With HSE06, we obtain for AlTa₂Hf₂C₃ (P6₃/mmc) a mean density of states in a window of roughly ±0.4 eV centred on E_F of 0.213 states/eV per atom, a Voigt–Reuss–Hill shear modulus of 170.6 GPa, a Hill-averaged Young's modulus of 407.3 GPa, an elastic stiffness constant C11 of 459.8 GPa, an elastic stiffness constant C12 of 105.4 GPa and an elastic stiffness constant C13 of 116.8 GPa. Calculations on a neutral zinc vacancy in ZnNiLa₂O₆ (C2/m) (supercell of 40 atoms) with r2SCAN yield a cell spin magnetic moment of 2 Bohr magnetons and a largest on-site spin moment of 0.124 Bohr magnetons. Calculations on sodium at the barium position in rhombohedral TaBiBa₂O₆ (substitution level 1/6) with PBEsol yield an energy of substitution of 3.8 eV. With r²SCAN+SOC, we obtain for PtTi₁₅C₁₀ (R3m) a mean density of states in a window of roughly ±0.4 eV centred on E_F of 0.518 states/eV per atom. Calculations on the (100) face of Pt₂Fe₂V (C2/m) (slab thickness = 8.9 Å) with PBEsol (remark: doubtful) yield a surface energy γ of 2.6 J m⁻². Calculations on an atomically thin sheet of PdSe₆I₂ (P1̄) (4 layers thick) with r²SCAN+D3(BJ)-ATM yield an ionization energy of 5.7 eV. Calculations on HfO2 (Pmn21) with PBEsol yield a cell volume per atom of 11 Å³/atom. Measurements on HfO2 (P21/c) find a volume of 11.53 Å³/atom (diffraction). With r2SCAN, we obtain for the (001) face of AgCsCl₂ (Cmcm) (slab thickness = 11.1 Å) an average nearest-neighbor distance of 2.793 Å, a distance between the top and bottom atomic planes of the slab of 8.816 Å and a shortest interatomic distance of 2.514 Å.